Calculated properties

[DFT (PBE)] Cs2PbF6 (Fm-3m): bulk modulus = 12 GPa
[DFT (PBE)] HfMn6Sn6 (No. 191): density of states within about 0.4 eV of the Fermi level = 0.524 states/eV per atom, spin polarisation near the Fermi level = -2.76 %, largest spin moment on one atom = 2.201 μB; vs experimental value: ordered moment = 2.18 μB (powder, for Mn, 2 K, neutron diffraction)
[GFN1-xTB (tight binding)] h-boron nitride, -2% equibiaxial strain in (0001) (remark: without LO-TO splitting): highest zone-center phonon frequency = 1379 cm-1; vs experimental value: unstrained BN (hexagonal, AA' stacking, P63/mmc): highest zone-centre phonon = 1367 cm⁻¹ (infrared spectroscopy)
[MACE-MPA-0+D3(BJ) (machine-learned potential)] ordered Ga4Sn0.5Ge0.5O8 (No. 2), -3% equibiaxial strain in (010): volume = 11.2 Å³/atom
[DFT (PBE)] rock-salt scandium antimonide, with the lattice vectors of ScBi: density of states at the Fermi level = 0.177 states/eV per atom, mean Fermi velocity = 6.086 10⁵ m/s
[DFT (r2SCAN)] Pb2SnRuO6 (No. 123), P = 12 GPa: net magnetic moment = 0.20 μB/atom
[optB88-vdW] CuNi3Al4 (No. 123): density of states within about 0.2 eV of the Fermi level = 0.314 states/eV per atom
[DFT (PBEsol)] CdZnAsCl (No. 160), P = 2 GPa: change in volume = -5.257 %
[DFT (PBEsol)] ordered Ba0.5Ca0.5Mg2As2 (No. 10), -0.8% equibiaxial strain in (001): longest distance from Ba to its first shell of neighbours = 3.217 Å, strain normal to the (001) plane = 0.493 %
[PBE+D3(BJ)] MoReS4 (No. 187), P = 1.5 GPa: density of states within about 0.2 eV of the Fermi level = 0.524 states/eV per atom
[DFT (PBE)] Pb3Se2Te (No. 15), -2.4% equibiaxial strain in (100): energy relative to the unstrained cell = 7.512 meV/atom, mean in-plane stress, positive in tension = -1.597 GPa
[r²SCAN+D3(BJ)] LiCH3Se3 (No. 33) (remark: doubtful): hole mass (harmonic mean over directions) = 2.328 m_e
[DFT (PBE)] ScBi2FeO6 (R3), +1% biaxial strain in the (0001) plane: largest spin moment on one atom = 3.926 μB, energy relative to the unstrained cell = 1.989 meV/atom, mean in-plane stress, positive in tension = 2.525 GPa
[DFT (PBEsol)] Pb2SbVO6 (Amm2): volume = 12.9 Å³/atom
[DFT (PBEsol)] CdBe5Se6 (No. 156): hole mass (harmonic mean over directions) = 0.517 m_e, shear modulus (Hill average) = 40.32 GPa, Young's modulus (Hill average) = 101.9 GPa, elastic constant C11 = 125.2 GPa, elastic constant C12 = 43.38 GPa
[PBE0] ordered CuIn0.5Ga0.5O2 (No. 187), under uniaxial strain of +0.75% in the [0001] direction: calculated smallest direct gap = 3.375 eV